Calculations on trigonal MoN₂V (space group P3̄m1, trigonal) (+1.2% biaxial strain in the (0001) plane) with revTPSS yield an electronic density of states near the Fermi level (within about 0.2 eV) of 0.477 states/eV per atom and a Fermi-surface average of v_F of 4.826 10⁵ m/s.
Calculations on monoclinic ordered Ge₀.₂₅Si₀.₇₅ (space group P2/m, monoclinic) (-0.5% uniaxial strain along [100]) with PET-OMAD-S (machine-learned potential) (remark: without LO-TO splitting) yield a highest optical phonon frequency at Γ of 489 cm^-1. Experiment gives Ge0.25Si0.75 (diamond-type random alloy, Fd-3m) a highest zone-centre phonon of 502 cm⁻¹ (film, 300 K, Raman scattering).
With SevenNet-0+D3(BJ) (machine-learned potential), we obtain for tetragonal Ba₂O₆TiZr (space group P4/mmm, tetragonal) an atomic volume of 14.0 Å³ per atom.
With LAK, we obtain for hexagonal BHf₆Sn₂ (space group P6̄2m, hexagonal) (on the lattice of Ti6BSn2) a computed bandgap energy of 0.00 eV.
Calculations on monoclinic AlPS₂Te₂ (space group C2, monoclinic) (+3% biaxial strain in the (001) plane) with r²SCAN+D3(BJ) yield a computed bandgap energy of 0.71 eV.
Calculations on monoclinic Ag₇LiO₄ (space group C2/m, monoclinic) with PBE+D4 (remark: doubtful: it includes the strain energy of another functional's geometry) yield an E_form of -0.26 eV/atom.
Calculations on rhombohedral ordered In₀.₂Ga₀.₈N (space group R3m, rhombohedral) (+3% biaxial strain in the (0001) plane) with DFT-PBEsol yield a computed bandgap energy of 0.69 eV. In the lab, In0.2Ga0.8N (alloy, P63mc) shows a band gap of 2.58 eV (film, 51 nm, band-edge photoluminescence peak).
With GFN1-xTB (tight binding), we obtain for Co4NiSi10 (space group Immm) (+5.4% shear strain between [100] and [001]) an energy difference ΔE with respect to the unstrained lattice of 3.096 meV atom⁻¹ and a shear stress of 1.359 GPa.
Calculations on Zn2SeTe (space group R3m) with TPSS (remark: doubtful: it includes the strain energy of another functional's geometry) yield an E_form of -0.52 eV/atom.
With PET-OMat-S (machine-learned potential), we obtain for monoclinic NiSi₄TiZr₂ (space group Pm, monoclinic) an atomic volume of 15.6 Å³ per atom.
With DFT-PBEsol, we obtain for rhombohedral FeMnO₃ (space group R3c, rhombohedral) (at 12 GPa) (remark: doubtful) an electronic density of states near the Fermi level (within about 0.2 eV) of 0.251 states/eV per atom and a spin polarisation near the Fermi level of -97.25 %.
Calculations on monoclinic GeNiPdSi (space group Pm, monoclinic) (at 3 GPa) with DFT-PBEsol yield an atomic volume of 13.6 Å³ per atom.
With DFT-PBEsol, we obtain for rhombohedral ordered Sc₀.₅Al₀.₅N (space group R3̄m, rhombohedral) a lattice constant a of 3.024 Å, a lattice parameter c of 29.57 Å, a D_calc of 4.252 g/cm3 and an average nearest-neighbour interatomic distance of 2.121 Å.
Calculations on Sn3HfF10 (space group Pmmm) with DFT-PBE yield an atomic volume of 14.0 Å³ per atom.
Calculations on cubic AuZn (space group Pm3̄m, cubic) (on the lattice of CuZn) with DFT-PBEsol yield an average nearest-neighbour interatomic distance of 2.523 Å and an average Au-site bond length (8 nearest neighbors) of 2.523 Å.
With RPBE, we obtain for trigonal CNZr₂ (space group P3̄m1, trigonal) (remark: doubtful: it includes the strain energy of another functional's geometry) an E_form of -1.28 eV/atom.